{"compound": "Ba2WO5", "space_group": "Pnma, #62", "system": "Ag substituting for W (AgW), sublattice concentration 1/4", "method": "PBEsol", "calculated width of the largest electronic gap close to EF [eV]": 1.258, "calculated highest occupied to lowest unoccupied eigenvalue gap [eV]": 0.000, "measured": "undoped Ba2WO5 (Pnma): band gap 3.9 eV (powder, UV-vis diffuse reflectance)"}
{"compound": "NiSe2V2O10", "space_group": "P-1, #2", "system": "neutral missing O atom (Va_{O}) (site 5 of 5), 30-atom host supercell", "method": "DSH", "remark": "doubtful", "calculated width of the largest electronic gap close to EF [eV]": 3.510}
{"compound": "CuAuF5", "space_group": "C2/c, #15", "method": "AK13", "calculated width of the largest electronic gap close to EF [eV]": 1.377, "calculated highest occupied to lowest unoccupied eigenvalue gap [eV]": 1.377}
{"compound": "m-lanthanum niobate", "system": "Se substituting for Nb (SeNb), sublattice concentration 1/4", "method": "HSE06", "calculated width of the largest electronic gap close to EF [eV]": 2.102, "calculated highest occupied to lowest unoccupied eigenvalue gap [eV]": 2.102, "total magnetization of the cell [μB]": 1, "largest local magnetic moment (spin contribution) [μB]": 0.276, "measured": "undoped LaNbO4 (monoclinic fergusonite, C2/c): band gap 4.35 eV (powder, UV-vis diffuse reflectance)"}
{"compound": "LaBrI2", "system": "two-dimensional crystal", "method": "HSE06", "calculated width of the largest electronic gap close to EF [eV]": 3.599, "calculated highest occupied to lowest unoccupied eigenvalue gap [eV]": 3.599}
{"compound": "open-framework silicon (Si24)", "space_group": "Cmcm, #63", "system": "Mg at a substitutional site (MgSi) (site 3 of 3), sublattice concentration 1/60", "method": "HSE06", "remark": "doubtful", "calculated width of the largest electronic gap close to EF [eV]": 0.819, "total magnetization of the cell [μB]": 0.000, "measured": "undoped Si (Cmcm): band gap 1.29 eV (powder, optical absorption edge)"}
{"compound": "BaSrSe2O8", "space_group": "R-3, #148", "system": "N substituting for O (NO) (4-fold site), 12.5% N-doped", "method": "HSE06", "remark": "doubtful", "calculated width of the largest electronic gap close to EF [eV]": 2.620}
{"compound": "Cs2TeO2F4", "space_group": "C2/m", "system": "neutral F vacancy, 36-atom cell", "method": "HSE06", "calculated width of the largest electronic gap close to EF [eV]": 2.465, "calculated highest occupied to lowest unoccupied eigenvalue gap [eV]": 2.465, "total magnetization of the cell [μB]": 1, "largest local magnetic moment (spin contribution) [μB]": 0.310}
{"compound": "SrSnGeO5", "space_group": "C2/c, #15", "system": "Si substituting for Sn (SiSn), sublattice concentration 1/4", "method": "HSE06", "calculated width of the largest electronic gap close to EF [eV]": 4.285, "calculated highest occupied to lowest unoccupied eigenvalue gap [eV]": 4.285}
{"compound": "Ag2CdSiS4", "space_group": "Pmn2_1, #31", "method": "HSE06", "calculated width of the largest electronic gap close to EF [eV]": 2.205, "calculated highest occupied to lowest unoccupied eigenvalue gap [eV]": 2.205, "measured": "band gap 2.56 eV (powder, diffuse reflectance)"}
{"compound": "CaGa4O7", "space_group": "C2/c", "method": "DD-PBE0", "calculated width of the largest electronic gap close to EF [eV]": 5.867, "calculated highest occupied to lowest unoccupied eigenvalue gap [eV]": 5.867}
{"compound": "2H-tungsten diselenide", "space_group": "P6_3/mmc, #194", "system": "Cr substituting for W (CrW), sublattice concentration 1/8", "method": "DD-r2SCANH", "calculated width of the largest electronic gap close to EF [eV]": 1.172, "calculated highest occupied to lowest unoccupied eigenvalue gap [eV]": 1.172, "measured": "WSe2 (P63/mmc): band gap 1.2 eV (n-type)"}